Simulation summary

| crystal | space group | case | functional | result | measured |
|---|---|---|---|---|---|
| AlLiO<sub>6</sub>Si<sub>2</sub> | C2/c | - | DD-r2SCANH | computed bandgap 9.8 eV | - |
| Cl<sub>3</sub>LiTi | R3c | - | r2SCAN+U+rVV10 | computed minimum direct energy gap 1.78 eV | - |
| Tl2Cu2O3 | C2/m | - | r2SCAN+rVV10 | bulk modulus B 50 GPa | - |
| Ag<sub>3</sub>F<sub>7</sub>Mn<sub>2</sub> | Cm | start: HSE06 | spin-polarised G0W0 from HSE06 (with PBE+U's spin-orbit coupling added) | SOC-corrected G₀W₀ bandgap (HSE06 starting point) 4.01 eV; conduction-band-edge exchange splitting ΔE<sub>ex</sub> (G₀W₀/HSE06 + SOC) 0.00 eV | - |
| FePt<sub>3</sub>V<sub>2</sub> | P2/c | - | DFT (r2SCAN) | max. atomic moment 3.06 μ_B; saturation magnetic polarisation J<sub>s</sub> 0.00 T; unsigned degree of spin polarisation at E<sub>F</sub> 14 % | - |
| RaCd2I4F2 | R-3m | - | hybrid DFT (HSE06) | computed minimum direct energy gap 3.57 eV | - |
| As<sub>2</sub>Cu<sub>2</sub>Na<sub>3</sub> | Pm | - | DFT (r2SCAN) | formation energy from the elements -0.3 eV per atom | - |
| CeO<sub>6</sub>Ta<sub>2</sub> | Pmma | - | DFT-PBE | volume 14 Å³ per atom | - |
| rocksalt CoO | - | double counting: following, kelvin: 600 | PBEsol+DMFT at 600 K, paramagnetic | PM-state E<sub>gap</sub> (DMFT) 3.2 eV; largest persistent on-site moment along one axis in the paramagnetic DMFT solution 2.9 μ_B; largest unscreened (instantaneous) local moment along one axis within DMFT 2.89 μ_B | - |
| Be<sub>2</sub>NbTi | Fm-3m | - | DFT-PBE | mass density 5.06 g/cm^3; energy relative to competing phases 129 meV atom⁻¹; cohesive energy 4.96 eV per atom; D(E<sub>F</sub>) 1.08 per eV per atom | - |
| Sr2CoO3Br | P21/m | - | r2SCAN+U+rVV10 | volume 17 Å³ per atom | - |
| Li<sub>3</sub>S<sub>4</sub>Sb | P-43m | - | hybrid DFT (HSE06) | computed minimum direct energy gap 2.54 eV; mass density 2.60 g/cm^3; energy relative to competing phases 25 meV atom⁻¹ | - |
| AgYS2 | I41md | - | DFT (r2SCAN) | formation energy from the elements -1.5 eV per atom | - |
| KBH4 | Pm-3n | - | DFT (r2SCAN) | total magnetic moment per atom 0.0 μ_B/atom | - |
| AuF<sub>4</sub>K | I4/mcm | - | G0W0 from r2SCAN | offset of the lowest direct bandgap above the fundamental bandgap in one-shot GW before excitonic corrections 0.01 eV | - |
| EuSi<sub>2</sub> | P6/mmm | - | DFT (r2SCAN) | bulk modulus B 67 GPa | - |
| Ag<sub>4</sub>Mg<sub>2</sub>NdSm | P4/mmm | - | DFT-PBE | volume 23 Å³ per atom | - |
| Cs<sub>2</sub>MgSn<sub>4</sub> | F-43m | - | DFT (r2SCAN) | volume 42 Å³ per atom | - |
| Al<sub>3</sub>Li<sub>3</sub>S<sub>2</sub>Se<sub>4</sub> | Fdd2 | - | r2SCANh | computed minimum direct energy gap 4.24 eV; mass density 3.04 g/cm^3; energy relative to competing phases 4 meV atom⁻¹ | - |
| BaClO<sub>2</sub>Sb | Cmcm | - | rev-vdW-DF2 | total magnetic moment per atom 0.0 μ_B/atom | - |
| O<sub>8</sub>PbSn<sub>3</sub> | Pmmm | - | r2SCAN+rVV10 | total magnetic moment per atom 0.0 μ_B/atom | - |
| Au<sub>4</sub>Hf<sub>4</sub>OsY | P4/m | - | DFT-PBE | formation energy from the elements -0.6 eV per atom | - |
| RbFeSiO4 | P63 | - | r2SCAN+U | total magnetic moment per atom 0.0 μ_B/atom | - |
| Ca3MnN3 | P63/m | - | DFT (r2SCAN) | volume 16 Å³ per atom | - |
| SmZn<sub>2</sub> | Fd-3m | - | DFT (r2SCAN) | volume 19 Å³ per atom | SmZn2 (Imma): volume = 21.01 Å³/atom (diffraction) |
| Na2Fe2TeSe3 | C2 | - | DFT (r2SCAN) | maximum altermagnetic spin splitting 0.39 eV; average altermagnetic spin splitting 0.080 eV; energy gain of the most stable altermagnetic configuration over the lowest non-altermagnetic one 64.3 meV per magnetic atom | - |
| Br<sub>2</sub>CCu<sub>2</sub>O<sub>3</sub> | P2/c | - | r2SCAN+rVV10 | max. atomic moment 0.56 μ_B; saturation magnetic polarisation J<sub>s</sub> 0.00 T; energy change from FM to the most stable non-FM ordering -14 meV per magnetic atom | - |
| Al<sub>2</sub>K<sub>2</sub>O<sub>7</sub>Sb<sub>2</sub> | P-3m1 | - | DFT (r2SCAN) | computed bandgap 3.9 eV | - |
| Na2ICl3 | R-3m | - | DFT (r2SCAN) | total magnetic moment per atom 0.0 μ_B/atom | - |
| beta-BLuO<sub>3</sub> | - | - | an estimate of Ce³⁺'s light (PBEsol ΔSCF and a learned potential's force constants, scaled to measurement) | estimated Ce³⁺ 5d→4f emission energy 3.61 eV | - |
| Cd<sub>3</sub>I<sub>4</sub>Se | P1 | - | hybrid DFT (HSE06) | formation energy from the elements -0.7 eV per atom | - |
| LuRbSn | P4/nmm | - | hybrid DFT (HSE06) | computed minimum direct energy gap 1.15 eV | - |